Computed values

PET-MAD-S 1.6+D3(BJ) (machine-learned potential) run on Br2 Cl1 Ga1 (P1, No. 1) finished: V/N = 26.1 Å³ per atom
HISS run on Co3 Ru1 Y2 (R3̄m, No. 166) finished: V/N = 17.4 Å³ per atom
MACE-MPA-0 (machine-learned potential) run on Ga1 Ru1 Sr1 (P4/nmm, No. 129) finished: V/N = 24.9 Å³ per atom
r2SCAN+SOC run on Cu2 Nb2 Sr1 (I4/mmm, No. 139) finished: V/N = 20.0 Å³ per atom
OFR2 run on Mo2 Ta5 (I4/mmm, No. 139) finished: V/N = 17.0 Å³ per atom
PET-OMAD-S (machine-learned potential) run on Hg1 Se1 Te1 Zn1 (P3m1, No. 156), +3% biaxial strain in the (001) plane finished: V/N = 29.4 Å³ per atom
LDA run on Al4 V2 Y1 (I4/mmm, No. 139) finished: V/N = 16.0 Å³ per atom
HISS run on Sn3Ge4C (P3m1), at 1.5 GPa finished: V/N = 23.0 Å³ per atom
PET-OMAD-S (machine-learned potential) run on Te (Pm3̄m, No. 221), at 1.5 GPa finished: V/N = 30.3 Å³ per atom; vs lab value: Te (P3121) at ambient pressure: volume 34.00 Å³/atom (diffraction)
MS2 run on Ga1 Ge1 Pt1 Ru1 (F4̄3m, No. 216) finished: V/N = 14.2 Å³ per atom
HSE06 run on Cd2Sn2PSb3 (C2) finished: V/N = 32.2 Å³ per atom
r2SCAN+D3(BJ) run on Bi4Se2S (R-3m), at 4.5 GPa finished: V/N = 27.3 Å³ per atom
SevenNet-l3i5 (machine-learned potential) run on Au1 Ga3 Sr1 (I4mm, No. 107) finished: V/N = 21.9 Å³ per atom
r²SCAN run on Ag1 Al1 Te2 (Pmn2₁, No. 31), +1.6% biaxial strain in the (100) plane finished: V/N = 31.6 Å³ per atom; vs lab value: unstrained Ag1 Al1 Te2 (I-42d): volume 29.31 Å³/atom (diffraction)
LDA run on Mg1 O2 Zn1 (P6̄m2, No. 187), +1% biaxial strain in the (10-10) plane finished: V/N = 10.9 Å³ per atom
r²SCAN run on O4 Si1 Sn1 (I4̄, No. 82), +4.5% biaxial strain in the (001) plane finished: V/N = 18.8 Å³ per atom